Calculated properties

crystal, symmetry, system, measured, functional, remark, result
WVS2Te2, P-6m2, -, -, r2SCAN+rVV10, -, net magnetic moment μ 0.17 μ_B/atom
Li3SrAlTe4, P-43m, -1% biaxial strain in the (001) plane, -, DFT (LDA), -, calculated band gap 1.50 eV
Cd2HgSeTe2, P3m1, +1.5% biaxial strain in the (0001) plane, -, PBEsol0, -, calculated band gap 1.00 eV
PbRu3O8, Cmmm, -, -, SevenNet-0 (machine-learned potential), -, bulk modulus B 182 GPa
TaCd3, Pm-3m, +1% biaxial strain in the (001) plane, -, DFT-PBEsol, -, DOS within ~0.2 eV of E_F 0.356 states/eV per atom; average electron speed at the Fermi level 5.389 10⁵ m/s; energy relative to the unstrained structure 1.704 meV atom⁻¹; ⟨σ_∥⟩ (tension positive) 1.503 GPa
CaPb3I8, -, "2D slab, +1.5% biaxial strain in its plane", -, HSE06@PBE, -, E_vac − E_CBM 3.64 eV
SnAl2, Immm, at 1 GPa, -, DFT-PBE, -, distance from Sn to its farthest first-shell neighbor 3.202 Å; volumetric strain -1.712 %
K3TaO8, I-42m, "+1.5% biaxial strain in the (001) plane, other dimensions held", -, DFT (LDA), -, electron band mass 1.43 m_0
B3 zinc monoxide, -, -1.5% biaxial strain in the (111) plane, "unstrained ZnO (zinc blende, F-43m): band gap 3.27 eV", GW (G₀W₀@PBE), -, calculated E_g^dir 1.707 eV
Bi2O2Se (bismuth oxyselenide), I4/mmm, +3% shear strain between [100] and [001], -, PET-OMAD-S (machine-learned potential), -, energy relative to the unstrained structure 0.682 meV atom⁻¹; τ 0.462 GPa
B2 NiMn, -, +3% shear strain between [001] and [110], "unstrained NiMn (L1_0, P4/mmm): band gap 0 eV (a metal, no gap)", WC, -, calculated band gap 0.00 eV
MgCuPCl, R3m, on the lattice of MgMnPCl, -, DFT (LDA), -, DOS within ~0.2 eV of E_F 0.262 states/eV per atom; average electron speed at the Fermi level 6.318 10⁵ m/s
Mg3ZnSn2O8, R-3m, -0.8% uniaxial strain along [0001], -, PET-OMat-S (machine-learned potential), -, V/N 11.7 Å³/atom
NiSi2, Fm-3m, +1.5% shear strain between [001] and [110], -, DFT (LDA), -, wavenumber of the lowest-lying optical phonon at the Brillouin zone centre (negative if imaginary) 307.0 1/cm
Pb2SnNb3O9, P-3m1, "+1.6% biaxial strain in the (0001) plane, other dimensions held", -, DFT-PBEsol, -, DOS within ~0.4 eV of E_F 0.365 states/eV per atom; energy relative to the unstrained structure 7.997 meV atom⁻¹; ⟨σ_∥⟩ (tension positive) 5.967 GPa
BaSrTi2O6 (BST 50/50), P4/mmm, on the lattice of BaCaTi2O6, "Ba0.5Sr0.5TiO3 (alloy, Pm-3m): optical gap 3.05 eV (film, spin-coated at 5500 rpm on Si(100), annealed 850 C, reflectance Tauc plot)", DFT-PBE, -, calculated band gap 1.90 eV
PdNiGe2, Pmn21, -0.5% uniaxial strain along [001], -, DFT (r2SCAN), -, DOS within ~0.2 eV of E_F 0.299 states/eV per atom; energy relative to the unstrained structure 0.153 meV atom⁻¹; uniaxial stress σ (positive in tension) -0.564 GPa
LaHfCoAu, Amm2, -, -, MACE-MPA-0 (machine-learned potential), -, formation energy -0.29 eV per atom
VTiSi4, Amm2, -, -, DFT (LDA), -, DOS within ~0.2 eV of E_F 0.497 states/eV per atom
W2MoO9, P-3m1, -1.2% biaxial strain in the (11-20) plane, -, DFT-PBEsol, doubtful: the gap is so narrow that the bands may be inverted, electron band mass 0.22 m_0
InScAl2N4, Pm, -, -, DFT-PBEsol, -, electron band mass 0.25 m_0
Zn2SnSiO6, R3, +2.4% biaxial strain in the (0001) plane, -, DFT (r2SCAN), -, a 5.183 Å; unit-cell edge length c 13.50 Å; density 5.925 g/cc; mean nearest-neighbour (NN) spacing 1.889 Å; minimum first-shell distance around Sn 2.059 Å; distance from Sn to its farthest first-shell neighbor 2.106 Å
MgGeO3 (magnesium metagermanate), C2/m, -, -, DFT-PBEsol, -, electron band mass 0.31 m_0
KI (potassium iodide), Fm-3m, -, volume 43.78 Å³/atom (diffraction), PET-OMAD-S (machine-learned potential), -, V/N 43.0 Å³/atom